Computed values

## gallium(III) antimonide
optB86b-vdW results
theoretical Vickers hardness (Hv, empirical model): 4.345 GPa
polycrystalline longitudinal sound velocity: 3.991 km s⁻¹
transverse wave speed cT in a polycrystalline solid: 2.301 km s⁻¹
θD^el: 246.9 K
experiment: Knoop hardness 4.48 GPa (sphalerite, varies by 0.27 GPa with indenter orientation), longitudinal speed of sound 4.3 km/s, transverse speed of sound 2.52 km/s, Debye temperature 274 K (zincblende, 200 K, calorimetric)

## gallium monoarsenide
GGA-PBE results
theoretical Vickers hardness (Hv, empirical model): 5.980 GPa
polycrystalline longitudinal sound velocity: 4.790 km s⁻¹
transverse wave speed cT in a polycrystalline solid: 2.813 km s⁻¹
θD^el: 321.9 K
experiment: Knoop hardness 750 kgf/mm² (300 K), longitudinal speed of sound 5.15 km/s (acoustic velocity for backward Brillouin scattering), transverse speed of sound 3.35 km/s (300 K), Debye temperature 358 K (single crystal, 200 K, calorimetric)

## C7Ge in P-43m, No. 215
GFN1-xTB (tight binding) results
theoretical Vickers hardness (Hv, empirical model): 42.38 GPa
polycrystalline longitudinal sound velocity: 12.89 km s⁻¹
transverse wave speed cT in a polycrystalline solid: 7.846 km s⁻¹
θD^el: 1340 K

## indium monoantimonide
PW91 results
theoretical Vickers hardness (Hv, empirical model): 3.039 GPa
polycrystalline longitudinal sound velocity: 3.442 km s⁻¹
transverse wave speed cT in a polycrystalline solid: 1.923 km s⁻¹
θD^el: 192.9 K
experiment: microindentation hardness 220 kgf/mm², longitudinal speed of sound 3.59 km/s (293 K), transverse speed of sound 1.91 km/s (293 K), Debye temperature 200 K (zincblende, 0 K)

## gallium monophosphide
GFN1-xTB (tight binding) results
theoretical Vickers hardness (Hv, empirical model): 5.878 GPa
polycrystalline longitudinal sound velocity: 5.702 km s⁻¹
transverse wave speed cT in a polycrystalline solid: 3.239 km s⁻¹
θD^el: 379.6 K
experiment: Knoop hardness 9 GPa, longitudinal speed of sound 6.33 km/s, transverse speed of sound 3.75 km/s, Debye temperature 456 K (zincblende)

## cubic boron antimonide
MACE-MPA-0 (machine-learned potential) results
theoretical Vickers hardness (Hv, empirical model): 9.120 GPa
polycrystalline longitudinal sound velocity: 6.099 km s⁻¹
transverse wave speed cT in a polycrystalline solid: 3.197 km s⁻¹
θD^el: 401.6 K

## Sn5C3 in P-43m
PET-MAD-S 1.6 (machine-learned potential) results
theoretical Vickers hardness (Hv, empirical model): 6.138 GPa
polycrystalline longitudinal sound velocity: 4.693 km s⁻¹
transverse wave speed cT in a polycrystalline solid: 2.506 km s⁻¹
θD^el: 306.1 K

## alpha-elemental tin
rev-vdW-DF2 results
theoretical Vickers hardness (Hv, empirical model): 2.992 GPa
polycrystalline longitudinal sound velocity: 3.371 km s⁻¹
transverse wave speed cT in a polycrystalline solid: 1.939 km s⁻¹
θD^el: 191.7 K
experiment: Debye temperature 210 K (gray, calorimetric, low-temperature limit); Sn (I41/amd): Knoop hardness 7.2 kgf/mm², or 0.0706 GPa (polycrystal, 50 g load), longitudinal speed of sound 3.32 km/s (298 K), transverse speed of sound 1.67 km/s (polycrystal, 295 K)

## B3GaP4 in P-43m, No. 215
GFN1-xTB (tight binding) results
theoretical Vickers hardness (Hv, empirical model): 11.88 GPa
polycrystalline longitudinal sound velocity: 8.443 km s⁻¹
transverse wave speed cT in a polycrystalline solid: 4.952 km s⁻¹
θD^el: 668.4 K

## B3InP4 in P-43m, No. 215
DFT-LDA results
remark: doubtful
theoretical Vickers hardness (Hv, empirical model): 11.89 GPa
polycrystalline longitudinal sound velocity: 7.734 km s⁻¹
transverse wave speed cT in a polycrystalline solid: 4.482 km s⁻¹
θD^el: 609.3 K

## GeSn in F-43m, No. 216
GFN1-xTB (tight binding) results
theoretical Vickers hardness (Hv, empirical model): 3.369 GPa
polycrystalline longitudinal sound velocity: 4.106 km s⁻¹
transverse wave speed cT in a polycrystalline solid: 1.993 km s⁻¹
θD^el: 218.8 K

## indium monophosphide
GFN1-xTB (tight binding) results
theoretical Vickers hardness (Hv, empirical model): 3.921 GPa
polycrystalline longitudinal sound velocity: 4.755 km s⁻¹
transverse wave speed cT in a polycrystalline solid: 2.392 km s⁻¹
θD^el: 267.3 K
experiment: microindentation hardness 4.1 GPa, longitudinal speed of sound 5.13 km/s (zincblende, 300 K), transverse speed of sound 3.1 km/s, Debye temperature 321 K (zincblende, 0 K)

## B3 aluminum monophosphide
MACE-MPA-0+D3(BJ) (machine-learned potential) results
theoretical Vickers hardness (Hv, empirical model): 6.601 GPa
polycrystalline longitudinal sound velocity: 8.183 km s⁻¹
transverse wave speed cT in a polycrystalline solid: 4.276 km s⁻¹
θD^el: 523.6 K
experiment: microindentation hardness 5.5 GPa, Debye temperature 687 K (300 K)

## zinc-blende GaN in F-43m
PET-MAD-S 1.6 (machine-learned potential) results
theoretical Vickers hardness (Hv, empirical model): 16.64 GPa
polycrystalline longitudinal sound velocity: 7.418 km s⁻¹
transverse wave speed cT in a polycrystalline solid: 4.246 km s⁻¹
θD^el: 624.6 K
experiment: Knoop hardness 1830 kgf/mm², or 17.95 GPa (zincblende); GaN (P63mc): longitudinal speed of sound 7.799 km/s (single crystal, average of measured single-crystal elastic constants), transverse speed of sound 4.444 km/s (single crystal, average of measured single-crystal elastic constants), Debye temperature 600 K (298 K)

## C5Si3 in P-43m, No. 215
PET-OMAD-S (machine-learned potential) results
theoretical Vickers hardness (Hv, empirical model): 34.75 GPa
polycrystalline longitudinal sound velocity: 12.82 km s⁻¹
transverse wave speed cT in a polycrystalline solid: 8.373 km s⁻¹
θD^el: 1307 K

## In3GaN4 in P-43m
PET-OMAD-S (machine-learned potential) results
theoretical Vickers hardness (Hv, empirical model): 9.082 GPa
polycrystalline longitudinal sound velocity: 5.710 km s⁻¹
transverse wave speed cT in a polycrystalline solid: 2.979 km s⁻¹
θD^el: 407.9 K

## Ga2AlSbAs2 in P3m1
GGA-PBEsol results
remark: doubtful
theoretical Vickers hardness (Hv, empirical model): 5.054 GPa
transverse wave speed cT in a polycrystalline solid: 2.621 km s⁻¹
θD^el: 297.4 K

## GeN8Sn5 in F-43m, No. 216
PET-OMAD-S (machine-learned potential) results
theoretical Vickers hardness (Hv, empirical model): 16.21 GPa
polycrystalline longitudinal sound velocity: 6.655 km s⁻¹
transverse wave speed cT in a polycrystalline solid: 3.833 km s⁻¹
θD^el: 544.1 K

## CSi7 in P-43m, No. 215
PET-OMat-S (machine-learned potential) results
theoretical Vickers hardness (Hv, empirical model): 9.859 GPa
polycrystalline longitudinal sound velocity: 8.754 km s⁻¹
transverse wave speed cT in a polycrystalline solid: 5.140 km s⁻¹
θD^el: 653.1 K

## Al4AsP3 in P-43m, No. 215
GFN1-xTB (tight binding) results
theoretical Vickers hardness (Hv, empirical model): 5.401 GPa
polycrystalline longitudinal sound velocity: 6.627 km s⁻¹
transverse wave speed cT in a polycrystalline solid: 3.659 km s⁻¹
θD^el: 437.0 K

## GaIn3P4 in P-43m, No. 215
PET-OMat-S (machine-learned potential) results
theoretical Vickers hardness (Hv, empirical model): 5.069 GPa
polycrystalline longitudinal sound velocity: 4.898 km s⁻¹
transverse wave speed cT in a polycrystalline solid: 2.739 km s⁻¹
θD^el: 310.6 K

## 3C-carborundum
r²SCAN results
theoretical Vickers hardness (Hv, empirical model): 30.88 GPa
transverse wave speed cT in a polycrystalline solid: 7.965 km s⁻¹
θD^el: 1196 K
experiment: Vickers hardness 2500 kgf/mm² (β, pressureless-sintered dense commercial ceramic), Debye temperature 1200 K (3C); SiC (phase not stated): transverse speed of sound 7.52 km/s (ceramic, 293 K, sintered)

## spinel tritin tetranitride in Fd-3m, No. 227
MACE-MPA-0 (machine-learned potential) results
theoretical Vickers hardness (Hv, empirical model): 11.88 GPa
polycrystalline longitudinal sound velocity: 6.028 km s⁻¹
transverse wave speed cT in a polycrystalline solid: 3.268 km s⁻¹
θD^el: 458.5 K
experiment: Vickers hardness 11 GPa (load 1 N)

## In4PSb3 in P-43m, No. 215
GGA-PBE results
theoretical Vickers hardness (Hv, empirical model): 3.129 GPa
polycrystalline longitudinal sound velocity: 3.608 km s⁻¹
transverse wave speed cT in a polycrystalline solid: 1.985 km s⁻¹
θD^el: 203.8 K